DFT results

| Compound | Symmetry | Case | Theory | Cell volume per atom [Å^3/atom] | measured |
|---|---|---|---|---|---|
| CaC<sub>2</sub>As<sub>2</sub> | R3m, rhombohedral | - | r²SCAN | 19.2 | - |
| magnesium thioaluminate | P4<sub>1</sub>22, tetragonal | no spin | r2SCAN+rVV10 | 18.4 | MgAl2S4 (Pnma): volume = 19.10 Å³/atom (diffraction) |
| Cr<sub>2</sub>ScAs<sub>2</sub> | P4/nmm, tetragonal | - | r2SCAN+rVV10 | 17.4 | - |
| NbMnCo | Cmcm | - | r²SCAN | 13.7 | - |
| CuLa<sub>2</sub>SiN<sub>4</sub> | C2/m, monoclinic | - | r²SCAN | 14.0 | - |
| NaBaHgSb | P4/nmm | - | r²SCAN | 31.3 | - |
| In<sub>2</sub>ZnGeN<sub>4</sub> | Pna2<sub>1</sub>, orthorhombic | - | r²SCAN | 13.3 | - |
| LiY2VN4 | C2 | no spin | r²SCAN | 12.6 | - |
| PtNiS<sub>2</sub> | Pmna, orthorhombic | - | r2SCAN+rVV10 | 16.9 | - |
| SnCoBi<sub>2</sub>O<sub>6</sub> | P2<sub>1</sub>/c, monoclinic | - | HSE06+D3 | 12.9 | - |
| Ag2Bi2O3 | P1 | - | r2SCAN+rVV10 | 17.6 | - |
| InFeCdO<sub>4</sub> | Imma, orthorhombic | - | r2SCAN+U | 12.9 | - |
| GaMnNi<sub>2</sub> | I4/mmm, tetragonal | - | PBEsol | 11.6 | - |
| Sc<sub>2</sub>NiO<sub>5</sub> | C2/c, monoclinic | - | r2SCAN+U | 10.1 | - |
| MoYSe<sub>3</sub> | Pnma, orthorhombic | - | r2SCAN+rVV10 | 21.0 | - |
| CaNiN | P42/mmc | - | r²SCAN | 14.6 | volume = 14.98 Å³/atom (diffraction) |
| Cu<sub>2</sub>RhTi<sub>2</sub>Ge<sub>2</sub>Si<sub>2</sub> | Pnma, orthorhombic | no spin | r²SCAN | 14.5 | - |
| GaGe | C2/m, monoclinic | no spin | r2SCAN+rVV10 | 21.2 | - |
| orthorhombic dicalcium stannide | - | - | r²SCAN | 31.9 | - |
| CdK<sub>4</sub>Rb<sub>2</sub>P<sub>2</sub>Te | R-3m, rhombohedral | - | r²SCAN | 40.9 | - |
| Hg<sub>3</sub>Pd<sub>2</sub> | P4/nmm, tetragonal | - | r2SCAN+rVV10 | 19.8 | - |
| niobium dioxide | P2<sub>1</sub>/c, monoclinic | no spin | r²SCAN | 11.7 | NbO2 (I41/a): volume = 11.71 Å³/atom (diffraction) |
| MgZrTe3 | C2/m | - | r2SCAN+rVV10 | 32.6 | - |
| MgFe2Si4O12 | P-1 | - | r2SCAN+U+rVV10 | 11.7 | - |
| SrFe5OsO11 | P63mc | - | r2SCAN+U | 11.1 | - |
| Mo<sub>2</sub>ZnMgN<sub>4</sub> | P-3m1, trigonal | - | r²SCAN | 9.7 | - |
| MoCu<sub>4</sub>O<sub>5</sub> | I4, tetragonal | - | r²SCAN | 13.0 | - |
| MoZr<sub>2</sub>GaN<sub>5</sub> | P-1, triclinic | - | r²SCAN | 12.1 | - |
| CoY<sub>2</sub>Se<sub>2</sub>F<sub>4</sub> | P-1, triclinic | - | r2SCAN+rVV10 | 16.3 | - |
| LiZnGe3 | Pmc21 | - | r²SCAN | 19.1 | - |
| Ag2Zn3SiAs4 | P-1 | - | r2SCAN+rVV10 | 20.5 | - |
| 2H-molybdenum diselenide | - | - | r2SCAN+rVV10 | 20.6 | - |